DFT results

With MS-B86bl, we obtain for neutral Va(Ca) (8-fold site) in CaCO₃-IIIb (supercell size: 40 atoms, reference: pure elements) (remark: doubtful: it includes the strain energy of another functional's geometry) an E_f of 9.65 eV.
With PBEsol, we obtain for the (100) surface of SrCuNiF6 in C2 (5.4 Å film) a largest atomic spin magnetic moment of 1.641 μ_B.
With PBEsol, we obtain for neutral Va(Se) (site 2 of 5) in Hg₂Zn₃Se₅ in #8 (supercell size: 30 atoms, reference: pure elements) an E_f of 1.41 eV.
Calculations on neutral Zn(V) in VRu₂Zn in #225 (32-atom host supercell) with r2SCAN+SOC yield a mean density of states in a window of roughly ±0.4 eV centred on EF of 0.794 states/eV per atom.
With r²SCAN, we obtain for a neutral Hf vacancy in HfSnO4 in I-4m2 (30-atom cell, from the pure elements) an E_f of 19.19 eV.
With r2SCAN+rVV10, we obtain for Ge(Bi) (8-fold site) in RuBi₂O₆ in #12 (1 in every 8 substituted) a mean density of states in a window of roughly ±0.4 eV centred on EF of 0.320 states/eV per atom.
With PBEsol, we obtain for V substituting for S in PdSO4 in C2/c (1 in 8) a unit cell dimension a of 7.477 Å, a lattice constant b of 6.249 Å, a unit cell dimension c of 7.662 Å, a mean distance between the dopant and its 4 nearest neighbours of 1.718 Å and a volume change per atom of 1.554 %.
Calculations on rutile-type RuO₂ with PBEsol yield a cell volume per atom of 10.3 Å^3/atom. As measured, RuO2 (P42/mnm) has a volume of 10.45 Å³/atom (diffraction).